First-principles data

[HISS] Cu4Cd2SiGeS8 in Pm: calculated electronic band gap = 2.65 eV
[B1WC] SrMg2As2 in #164: calculated electronic band gap = 2.07 eV
[spline MEAM (force field)] hexagonal diamond Si, (11-20)-plane biaxial strain: -2%: E(ε) − E(0) = 9.638 meV/atom, average in-plane stress (tensile positive) = -3.767 GPa
[SevenNet-0 (machine-learned potential)] LaHfNO2 in #24: enthalpy of formation = -2.89 eV per atom
[HSE12] MgZrIrCo in #216, (110)-plane biaxial strain: -1.5%: calculated electronic band gap = 0.00 eV
[r2SCAN+D3(BJ)-ATM] Na2SnCl5F in #8: hole effective mass m_h* harmonically averaged over directions = 4.836 mₑ, max. Γ phonon freq. (computed cell) = 455.6 cm^-1
[PET-MAD-S 1.6 (machine-learned potential)] Ti5Ru in P4/mmm: enthalpy of formation = -0.27 eV per atom
[PBEsol+DMFT] CrAl3 in #139 (remark: not the ground state): calculated electronic band gap = 0.00 eV
[PET-OMat-S (machine-learned potential)] YRhNi in #74: minimum optical phonon frequency ω_min at the Γ point (imaginary modes negative) = 88.64 cm^-1
[DFT-HSE06] hexagonal Na3Sb in #194, at 2 GPa: lattice parameter a = 5.189 Å, length of lattice vector c = 9.198 Å, density = 2.954 g cm⁻³, average distance from each atom to its closest neighbor = 3.024 Å, shortest bond length from Sb to its first coordination sphere = 2.996 Å, longest Sb bond length in the first coordination shell = 3.362 Å; vs experiment: Na3Sb (P63/mmc) at ambient pressure: a = 5.366 Å; Na3Sb (hexagonal, P63/mmc) at ambient pressure: density 2.67 g/cm³ (calculated from crystal structure)
[M11] cubic MgO2, (001)-plane biaxial strain: -3%: calculated lowest direct bandgap = 12.43 eV; vs experiment: MgO2 (Pa-3): optical gap 4.41 eV (nanostructure, UV-Vis absorption)
[DFT (LDA)] Hf3SiC in Cmcm (remark: doubtful: it includes the strain energy of another functional's geometry): enthalpy of formation = -0.85 eV per atom